We ran PBE on NaSnP in P6₃mc, hexagonal and found that its theoretical width of the largest electronic gap close to E_F is 0.559 eV and its theoretical E_LUMO − E_HOMO is 0.559 eV. Experiment gives NaSnP (P63mc) an optical gap of 0.95 eV (from a Tauc plot for an indirect gap, at an unstated temperature, by diffuse reflectance). When As substituting for S (next to 3 Hf) in HfZrS4 in P-3m1 (under +1.5% of biaxial strain in the (0001) plane, 1 in 16) is calculated with PET-OMat-S+D3(BJ) (machine-learned potential), the energy of substitution is 2.96 eV.